Q: What does DFT-PBEsol give for SrAgIn2Sn (I4mm)?
A: The bulk modulus is 51 GPa.

Q: What does PBEsol+SOC give for the BaMnPtO$_{6}$(11$\bar{2}$0) surface (#149) (slab thickness = 7.7 Å)?
A: The largest local magnetic moment (spin contribution) is 2.513 μ_B and the largest absolute orbital contribution to an atom's magnetic moment is 0.031 μ_B.

Task: estimate the DFT-PBEsol result for Ag substituting for Ta in Ta2GaC MAX phase (P63/mmc) (1 in 16).
Answer: DOS within ~0.4 eV of E$_{F}$ 0.350 states/eV per atom

Task: estimate the PET-OMat-S (machine-learned potential) result for Mg$_{2}$In$_{7}$ (#162).
Answer: lowest zone-center optical phonon frequency (negative if imaginary) 39.72 cm^-1

Q: What does DFT-r2SCAN give for the point defect Mg$_{\mathrm{In}}$ (site 3 of 4) in In$_{3}$AsSb$_{2}$ (#115) (on 1 of 12 sublattice sites)?
A: The energy of substitution is 0.02 eV.

Q: What does DFT-HSE06 give for the WAgCu(100) surface (#107) (slab thickness = 10.9 Å)?
A: The DOS within ~0.2 eV of E$_{F}$ is 0.448 states/eV per atom.

Q: What does DFT (LDA) give for the point defect Zn$_{\mathrm{Hg}}$ in MgCdHg$_{2}$Te$_{4}$ (#121) (on 1 of 8 sublattice sites)?
A: The calculated largest E$_{g}$ near the Fermi energy is 0.408 eV and the calculated E$_{LUMO}$ − E$_{HOMO}$ is 0.408 eV.

Task: estimate the DFT-r2SCAN result for the Ta$_{5}$Rh(110) surface (#123) (slab thickness = 9.2 Å).
Answer: workfunction 4.65 eV

In the lab, HfO2 (phase not stated) shows a band gap of 6.0 eV (gate dielectric).
Q: What does DSH give for the point defect Ni$_{\mathrm{Hf}}$ in OII-hafnium(IV) oxide (on 1 of 8 sublattice sites) (remark: doubtful)?
A: The calculated largest E$_{g}$ near the Fermi energy is 3.278 eV.

Q: What does DFT-PBEsol give for RuZnCd$_{5}$ (#71)?
A: The bulk modulus is 94 GPa.

Q: What does DFT-r2SCAN give for the point defect Ga$_{\mathrm{Fe}}$ (site 1 of 2) in Cs$_{7}$Fe$_{4}$F$_{15}$ (#14) (on 1 of 8 sublattice sites)?
A: The a-axis length is 7.897 Å, the cell parameter along the b axis is 11.04 Å, the cell length c is 11.62 Å, the mean distance between the dopant and its 6 nearest neighbours is 1.911 Å and the volume change per atom is -0.379 %.

Task: estimate the DFT-r2SCAN result for the neutral point defect V$_{\mathrm{Mn}}$ in WMn$_{2}$Ga (#225) (pure-element reservoirs, 32-atom supercell) (remark: doubtful).
Answer: formation energy 1.44 eV

Task: estimate the DFT-PBEsol result for SrY$_{2}$S$_{3}$ (#164).
Answer: elastic stiffness c33 130.9 GPa, elastic stiffness c44 69.97 GPa, ν$_{VRH}$ 0.267, longitudinal sound speed in the polycrystalline material 5.633 km s⁻¹, polycrystalline transverse sound velocity 3.176 km s⁻¹ and θ$_{D}$ from the mean sound velocity 375.1 K

As measured, CeCuGe (P63/mmc) has an ordered moment of 1.11 μB (for Ce, 1.5 K, neutron powder diffraction).
Task: estimate the DFT-HSE06 result for CeCuGe (#194).
Answer: DOS within ~0.4 eV of E$_{F}$ 0.210 states/eV per atom, degree of spin polarisation around E$_{F}$ 30.35 % and largest local magnetic moment (spin contribution) 0.993 μ_B

Task: estimate the SevenNet-0 (machine-learned potential) result for NiPd3Si4 (I4mm).
Answer: E$_{f}$ -0.44 eV/atom

Task: estimate the DFT-HSE06 result for ilmenite-type zinc metatitanate.
Answer: V/N 10.3 Å3/atom